Q: What does r2SCAN meta-GGA give for half-Heusler TiIrSb (F-43m) ([110] axis strained uniaxially by +2.4%)?
A: The volumetric mass density is 10.29 g/cm³, the average nearest-neighbor distance ⟨d_NN⟩ is 2.645 Å, the shortest Ti nearest-neighbour distance is 2.639 Å, the longest Ti bond length in the first coordination shell is 2.695 Å and the average transverse strain is -0.712 %.

Q: What does PET-OMAD-S (machine-learned potential) give for Mg3S2Se (Immm)?
A: The cell volume per atom is 18.3 Å³ per atom.

Q: What does PET-OMat-S (machine-learned potential) give for YInGa2N4 (I-4) (-2.4% biaxial strain parallel to (001))?
A: The cell volume per atom is 14.0 Å³ per atom.

Task: estimate the DFT-LDA result for CsRbKBi (F-43m) (fixed CsRbKSb cell).
Answer: calculated smallest valence-to-conduction band gap at the same k-point 0.486 eV

Q: What does GGA-PBEsol give for CoPd3 (P4/mmm) (+2% biaxial strain in the (001) plane, other dimensions held)?
A: The lowest zone-center optical phonon frequency (negative if imaginary) is 108.1 cm⁻¹.

Q: What does RPA@r2SCAN give for LaAsS2 (Cm) (remark: doubtful: it includes the strain energy of another functional's geometry)?
A: The formation energy from the elements is -1.41 eV/atom.

Task: estimate the r2SCAN meta-GGA result for Cd5SnS4Se2 (P-3m1) (on the lattice of Pb5SnS4Se2).
Answer: lowest zone-center optical phonon frequency (negative if imaginary) -120.7 cm⁻¹

Task: estimate the MACE-MPA-0 (machine-learned potential) result for Nb2Ni2GeSi (P4mm).
Answer: lowest zone-center optical phonon frequency (negative if imaginary) 111.0 cm⁻¹

Task: estimate the rVV10+SOC result for fluorite-type platinum dialuminide (Fm-3m) ([111] axis strained uniaxially by -2.4%).
Answer: cell volume per atom 17.6 Å³ per atom
As measured, unstrained PtAl2 (Fm-3m) has a volume of 17.20 Å³/atom (diffraction).

Q: What does HSE06 hybrid DFT give for Zr2RuHg (P4/mmm)?
A: The electronic DOS in a window of about ±0.2 eV centered on the Fermi energy is 0.518 states/eV per atom and the ⟨v_F⟩ is 3.516 10⁵ m/s.

Task: estimate the r2SCAN meta-GGA result for HfW2NbSi4 (Pmm2).
Answer: formation energy from the elements -0.16 eV/atom

Task: estimate the optB86b-vdW result for Al2NP (Pmm2).
Answer: formation energy from the elements -0.89 eV/atom

Q: What does HSE06+D3(BJ) give for Ti2SnS5Te (P1)?
A: The calculated energy band gap is 0.51 eV.

Task: estimate the RPA@r2SCAN result for RbNaLiH3 (Imm2) (remark: doubtful: the cell and its end members may not have kept one structure).
Answer: mixing energy relative to RbNa2H3 and RbLi2H3 in the Immm structure 18.57 meV per atom

Task: estimate the HSE12s result for ScNb2Mn3 (P4/mmm) (remark: doubtful: the run may have ended in a false, metastable or unconverged electronic or spin state).
Answer: cell volume per atom 16.1 Å³ per atom

Task: estimate the GGA-PBEsol result for BaMg2AsBi (P3m1).
Answer: K_0 41 GPa